DFT results

formula & symmetry & system & method & remark & result & experiment \\
\hline
Cd3SSe2 & P3m1 & neutral vacant Se site (site 1 of 4), 36-site supercell, all Δμ = 0 relative to the elemental phases & r2SCAN & - & E_form 3.0 eV & - \\
potassium nickel chloride KNiCl3 & C2/m & - & PBEsol & - & V/N 26 A^3/atom & KNiCl3 (P63cm): volume = 23.80 Å³/atom (diffraction) \\
KHS(1 0 0) surface & Cmcm & 4.6 Å slab & WC & - & E_vac − E_VBM 4.8 eV & - \\
magnesium lanthanum iridium silicide MgLaIrSi2 & I-4m2 & (1 0 0) facet, 8.2 Å slab & HSE06 & - & theoretical bandgap 0.0 eV & - \\
calcium magnesium oxide CaMg3O4 & Pmmm & substitutional N impurity at the O site (site 2 of 3), 1 out of 16 & r2SCAN & - & cell parameter a 3.075 Å; lattice constant b 4.449 Å; unit-cell parameter c 6.210 Å; avg. dopant–NN distance (6 neighbors) 2.204 Å; relative change in mean atomic volume 0.983 % & - \\
BaSiO3 & R-3m & Ni substituting for Si (site 1 of 2), 16.7% Ni & r2SCAN+rVV10+SOC & doubtful & theoretical largest gap near EF 2.645 eV & - \\
Al6Ge5 & R-3c & - & PBEsol & - & theoretical largest gap near EF 0.381 eV; theoretical ε(lowest unoccupied) − ε(highest occupied) 0.381 eV & - \\
Pt-Au-Cu compound Pt6AuCu5 & Immm & - & r2SCAN+SOC & - & density of states N(E) averaged over approximately EF ± 0.4 eV 0.928 states/eV per atom & - \\